PBE+D3(BJ) run on hexagonal ordered W0.5Mo0.5S2 (#187), neutral Li interstitial defect, 24-atom simulation cell finished: displacement d_max of the most displaced host atom = 0.079 angstrom
PBE run on trigonal titanium dioxide (#152) finished: volume per atom = 20 A^3/atom [measured: TiO2 (P42/mnm): volume = 10.41 Å³/atom (diffraction)]
PET-OMat-S (machine-learned potential) run on tetragonal ordered Sc0.5In0.5N (#141) finished: volume per atom = 12 A^3/atom
LDA run on orthorhombic Cd3ZnSe2S2 (#25) finished: mixing energy relative to Cd3ZnSe4 and Cd3ZnS4 in the Pmm2 structure = 8.084 meV/atom
GFN1-xTB (tight binding) run on trigonal GeSi5C6 (#156), B incorporated on the C sublattice (site 6 of 6), 1-in-24 replacement finished: calculated max. energy gap near EF = 1.925 eV, calculated HOMO-LUMO energy gap ΔEHL = 0.000 eV
MACE-MPA-0+D3(BJ) (machine-learned potential) run on monoclinic zinc metasilicate (#12) finished: elastic Debye temperature θD = 505.3 K
PBE run on CaV2O6 (C2/m) finished: calculated band-gap energy = 2.7 eV
r²SCAN run on Sn4As3 (R-3m) (remark: doubtful) finished: DOS near EF (about ±0.2 eV) = 0.318 states/eV per atom
HSE06@PBE run on triclinic arsenic(III) sulfide (#2), ultrathin sheet, 1L nanosheet finished: electron affinity (EA) = 3.1 eV
PBEsol run on Cu2GaAlO4 (P-3m1), neutral O vacancy (next to 3 Al and 1 Cu), 32-atom cell finished: mean radial shift ⟨Δr⟩ of the defect's first neighbours (negative if inward) = -0.100 angstrom, displacement d_max of the most displaced host atom = 0.383 angstrom
PBE run on GaAl3Sb4 (R3m), (11-20) surface, 4.4 Å film finished: electron affinity (EA) = 3.7 eV
PBE run on MoSi2-type AlAu2, neutral Al vacancy, 27-atom simulation cell finished: DOS near EF (about ±0.4 eV) = 0.290 states/eV per atom
SevenNet-0+D3(BJ) (machine-learned potential) run on YSc3In4Al4N12 (P3m1) finished: elastic stiffness c44 = 86.23 GPa, highest phonon frequency at q = 0 for the cell used in the calculation = 652.9 cm^-1, mixing energy relative to ScInAlN3 and YInAlN3 in the P3m1 structure = 8.428 meV/atom, VRH Poisson's ratio = 0.311, longitudinal sound speed in the polycrystalline material = 6.878 km s⁻¹, polycrystalline transverse sound velocity = 3.605 km s⁻¹
rev-vdW-DF2 run on trigonal Ge2Y2Te5 (#164), neutral Te vacancy (next to 3 Y), vs. pure elements, 36 atoms/cell (remark: doubtful) finished: ΔEf = 3.4 eV
r²SCAN run on PuNi3-type ThFe3 (#166) finished: DOS near EF (about ±0.4 eV) = 0.882 states/eV per atom, spin polarization near the Fermi level = -39.45 %, largest single-site spin moment (m_max) = 2.745 Bohr magnetons
WC run on rhombohedral ordered Cs0.25K0.75Cl (#166), (11-20) surface plane, 9.2 Å thick finished: electron affinity (EA) = 0.8 eV